Ag$_{12}$In$_3$Sn in Fmmm, No. 69, neutral antisite Ag on the In sublattice (AgIn) (site 1 of 2), 32-atom cell, μ$_i$ = μ$_i$(pure element); BEEF-vdW (remark: doubtful: it includes the strain energy of another functional's geometry); defect formation energy: -0.1 eV
Ti$_2$Ir$_2$Co$_2$ZnAl in P$\bar{4}$m2, No. 115, neutral antisite Zn on the Ti sublattice (ZnTi) (site 1 of 2), 32-atom cell, μ$_i$ = μ$_i$(pure element); DFT-PBEsol; defect formation energy: 1.4 eV
D019 Fe$_3$Sn, substitutional Pt impurity at the Sn site (PtSn), 1 in every 6 substituted; DFT-r2SCAN (remark: doubtful: the cells may differ in a second way, such as a distortion that only some of them made, so their differences needn't come from the stated change); lattice constant a: 5.474 Å; unit-cell parameter c: 4.300 Å; average distance from the impurity site to the 12 nearest atoms: 2.689 Å; change in average atomic volume: -1.491 %
Fe$_5$Co$_3$PtNi (110) in P4mm, No. 99, 5.8-Å-thick slab; DFT-r2SCAN; work function Φ: 4.8 eV
Cu$_3$Al in Pmmn, No. 59; DFT-PBEsol; density of states N(E) averaged over approximately E$_F$ ± 0.4 eV: 0.301 states/eV per atom
SrIr$_2$In$_2$ (100) in I4/mmm, No. 139, 4.5-Å-thick slab; DFT (LDA); work function Φ: 3.7 eV
TaMo$_3$S$_3$Se$_5$ in P3m1, No. 156; rev-vdW-DF2; density of states N(E) averaged over approximately E$_F$ ± 0.4 eV: 0.241 states/eV per atom
Fe$_3$Ni in Fm$\bar{3}$m, No. 225; DFT-r2SCAN; density of states N(E) averaged over approximately E$_F$ ± 0.4 eV: 0.735 states/eV per atom; spin polarization near E$_F$: -62.04 %; largest on-site spin moment: 3.067 μB; μ$_{orb}$ of the most magnetic element: 0.048 μB
KCdFBrCl in Pm; DFT-r2SCAN; heat of formation: -2.0 eV per atom
Sc$_2$Pd$_2$Ga (100) in Immm, No. 71, 8.5-Å-thick slab; PBEsol+D3(BJ)+SOC (remark: doubtful: it includes the strain energy of another functional's geometry); γ$_{surf}$: 2.2 J/m²
TaCu$_2$Al in P4mm, No. 99, substitutional Ga impurity at the Al site (GaAl), 1 in every 8 substituted; DFT-r2SCAN; density of states N(E) averaged over approximately E$_F$ ± 0.4 eV: 0.358 states/eV per atom
ordered In$_{0.75}$Ga$_{0.25}$Sb$_{0.5}$As$_{0.5}$ in Amm2, No. 38; DFT-HSE06; average volume per atom: 32 Å³ per atom
zeta′-Au$_5$Sn; DFT-r2SCAN; lattice constant a: 5.114 Å; unit-cell parameter c: 14.62 Å [observed: a = 5.092, c = 14.333 Å (diffraction)]
In$_3$Se$_4$ in R$\bar{3}$m, No. 166, substitutional Zr impurity at the In site (ZrIn) (3-fold site), 1 in every 12 substituted; rVV10; lattice constant a: 4.095 Å; unit-cell parameter c: 38.52 Å; average distance from the impurity site to the 3 nearest atoms: 2.637 Å; change in average atomic volume: 0.608 %
Pd$_3$Ge$_4$ in R$\bar{3}$m, No. 166; AM05; density of states N(E) averaged over approximately E$_F$ ± 0.4 eV: 0.384 states/eV per atom
Rb$_2$PbTe$_2$ in Ibam, No. 72; DFT-HSE06; computed widest DOS gap near the Fermi level E$_F$: 1.911 eV; computed HOMO-LUMO energy gap ΔE$_{HL}$: 1.911 eV